Calculated properties

Q: What does mBEEF give for CN2Ta2Ti [P3m1, no. 156]?
A: The calculated electronic band gap is 0.0 eV.

Q: What does PBEsol give for AuCuF6 [R-3, no. 148] (remark: without LO-TO splitting)?
A: The ω_max(Γ) is 546 cm⁻¹.

Experimentally, unstrained Fe0.5Ni0.5 (alloy, Fm-3m) has an ordered moment of 2.6 μB (for Fe, neutron diffraction and magnetometry).
Q: What does HSE06 give for L10 FeNi [P4/mmm, no. 123] (uniaxially strained by +1.5% along [100])?
A: The DOS within ~0.2 eV of EF is 0.274 states/eV per atom, the spin polarization near EF is -19.69 %, the largest on-site spin moment is 3.425 Bohr magnetons, the energy relative to the unstrained structure is 2.327 meV per atom and the uniaxial stress σ (positive in tension) is 3.970 GPa.

Q: What does optPBE-vdW give for LaOsSi3 [I4mm, no. 107]?
A: The volume is 19 A^3/atom.

Task: estimate the SOGGA11 result for Ba2O9SrW2 [R-3m, no. 166] (shear strain of +3.38% between the [1-100] and [0001] directions).
Answer: calculated electronic band gap 3.0 eV

Q: What does r2SCAN give for NiPdTi5V [Pmm2, no. 25] (biaxially strained by +4.5% in the (100) plane)?
A: The volume is 16 A^3/atom.

In the lab, FePt3 (Pm-3m) shows a = 3.9 Å (cP4) and a density of 18.42 g/cm³ (isoferroplatinum, calculated from X-ray cell).
Task: estimate the r2SCAN result for isoferroplatinum (FePt3) (remark: not the ground state).
Answer: a-axis length 3.889 angstrom, ρ_calc 18.09 g/cm^3, ⟨dNN⟩ 2.750 angstrom, shortest bond length from Fe to its first coordination sphere 2.750 angstrom and longest Fe–neighbour distance in the first coordination sphere 2.750 angstrom

In experiments on As2O3 (cubic, Fd-3m), the density is 3.86 g/cm³.
Q: What does rVV10 give for As2O3 [Pnma]?
A: The ρ_calc is 4.632 g/cm^3, the ⟨dNN⟩ is 1.882 angstrom, the a-axis length is 9.353 angstrom, the unit cell dimension b is 3.105 angstrom, the c-axis lattice parameter is 9.769 angstrom and the average distance from the O site to its first coordination shell is 1.971 angstrom.

Task: estimate the PBEsol result for Hf2N2Nb [R3m, no. 160].
Answer: volume 13 A^3/atom

Q: What does HSE06 give for CaHOF [R3m] (-0.8% biaxial strain in the (0001) plane)?
A: The calculated lowest direct bandgap is 6.822 eV, the energy relative to the unstrained structure is 0.703 meV per atom and the mean in-plane normal stress in the tension-positive convention is -1.039 GPa.

Q: What does PBEsol give for SrAcGaO4 [I4mm]?
A: The bulk modulus K is 146 GPa.

Task: estimate the HSE06 result for Sn4S5 [I4/m] (+2.4% biaxial strain in the (110) plane, other dimensions held).
Answer: calculated electronic band gap 0.0 eV

Task: estimate the LDA result for AsBi4GaIn4 [Imm2, no. 44].
Answer: volume 33 A^3/atom

Task: estimate the PBEsol result for MgO5Zn4 [R3m, no. 160].
Answer: θD from elastic constants 414.6 K

Task: estimate the PBEsol result for N5Nb3Ti2 [P-6m2, no. 187].
Answer: DOS within ~0.2 eV of EF 0.459 states/eV per atom, spin polarization near EF -3.62 %, polycrystalline shear modulus in the Voigt-Reuss-Hill approximation 190.9 GPa, VRH Young's modulus 474.3 GPa, C11 557.5 GPa and C12 199.8 GPa

Q: What does PBEsol give for AgSn3Sr2 [Cm, no. 8] (remark: without LO-TO splitting)?
A: The ω_max(Γ) is 136 cm⁻¹.

Task: estimate the PET-MAD-S 1.6+D3(BJ) (machine-learned potential) result for Ba6O8Ti [Fm-3m, no. 225].
Answer: longitudinal sound speed in the polycrystalline material 5.084 km s⁻¹, transverse sound velocity vt of the polycrystalline aggregate 2.790 km s⁻¹ and θD from elastic constants 341.6 K

Q: What does PBEsol give for NbRu2 [P-6m2, no. 187]?
A: The DOS within ~0.2 eV of EF is 1.014 states/eV per atom, the polycrystalline shear modulus in the Voigt-Reuss-Hill approximation is 70.81 GPa, the VRH Young's modulus is 195.2 GPa, the C11 is 373.8 GPa, the C12 is 241.5 GPa and the C13 is 173.2 GPa.

Q: What does MACE-MPA-0 (machine-learned potential) give for La2Ni3Ge [P-6m2] (+1% biaxial strain in the (0001) plane)?
A: The energy relative to the unstrained structure is 1.633 meV per atom and the mean in-plane normal stress in the tension-positive convention is 1.259 GPa.

Task: estimate the r2SCAN result for MgSrZn3 [I-4m2, no. 119].
Answer: basal-plane ρe-ph at room temperature 13.38 μΩ cm, phonon-limited electrical resistivity ρc at room temperature 15.59 μΩ cm, λep 0.482 and mean free path le of conduction electrons at room temperature 7.534 nm

Q: What does HSE12 give for Ag2S2Se2SnZn [Fmm2, no. 42]?
A: The calculated electronic band gap is 1.2 eV.

Q: What does r2SCAN+SOC give for B8CaHfNb2 [Immm, no. 71]?
A: The formation energy from the elements is -0.7 eV atom⁻¹.

Task: estimate the HISS result for Hf3In2Ti3 [C222, no. 21].
Answer: volume 20 A^3/atom

Task: estimate the MACE-MPA-0 (machine-learned potential) result for InMg3Ni2Rh2 [Fmmm, no. 69].
Answer: transverse sound velocity vt of the polycrystalline aggregate 2.667 km s⁻¹ and θD from elastic constants 358.6 K

Q: What does PBEsol give for AuCu4Er [F-43m, no. 216] (biaxially strained by +2.4% in the (001) plane)?
A: The ρ_calc is 11.68 g/cm^3, the ⟨dNN⟩ is 2.589 angstrom, the shortest bond length from Cu to its first coordination sphere is 2.454 angstrom, the longest Cu–neighbour distance in the first coordination sphere is 2.545 angstrom and the strain perpendicular to the (001) plane is -2.425 %.

Task: estimate the r2SCAN result for La3LuNa4O4 [I4mm] (remark: without LO-TO splitting).
Answer: ω_max(Γ) 526 cm⁻¹

Task: estimate the PBEsol result for La4Sc [I4/m, no. 87].
Answer: formation energy from the elements 0.0 eV atom⁻¹

Task: estimate the r2SCAN result for Cs2Pd2PtSe4 [Fmmm, no. 69] (biaxially strained by -1.5% in the (010) plane).
Answer: energy relative to the unstrained structure 1.445 meV per atom and mean in-plane normal stress in the tension-positive convention -0.524 GPa

In experiments on unstrained Nb (Im-3m), the plasma energy is 7.91 eV (from infrared Drude fit, optical), the plasma energy is 7.21 eV (from infrared Drude fit, optical) and the product of resistivity and mean free path is 3.7 10⁻¹⁶ Ω m² (the empirical constant of Goodman and Kuhn).
Task: estimate the PBEsol result for bcc niobium (uniaxial [001] strain of +1.5%, laterally clamped).
Answer: DOS within ~0.2 eV of EF 1.535 states/eV per atom, Fermi velocity averaged over the Fermi surface 5.574 10⁵ m/s, isotropically averaged Drude plasma energy 9.284 eV, intraband plasma energy for polarisation parallel to the basal plane 9.324 eV, intraband plasma frequency ωp (E ∥ c) 9.203 eV and direction-averaged resistivity scaling figure of merit (ρ0λ) 3.879 10⁻¹⁶ Ω m²

Q: What does r2SCAN give for Ag3CsK2Sb2 [R-3m, no. 166]?
A: The ρ_calc is 4.921 g/cm^3, the ⟨dNN⟩ is 3.109 angstrom, the a-axis length is 6.272 angstrom, the c-axis lattice parameter is 23.12 angstrom and the average nearest-neighbor distance at the 18-coordinate Cs site is 4.128 angstrom.

Task: estimate the PBEsol result for SnGe3 [R-3m] (remark: without LO-TO splitting).
Answer: ω_max(Γ) 269 cm⁻¹

Q: What does HSE06 give for In2B5Sb7 [R3m]?
A: The formation energy from the elements is 0.3 eV atom⁻¹.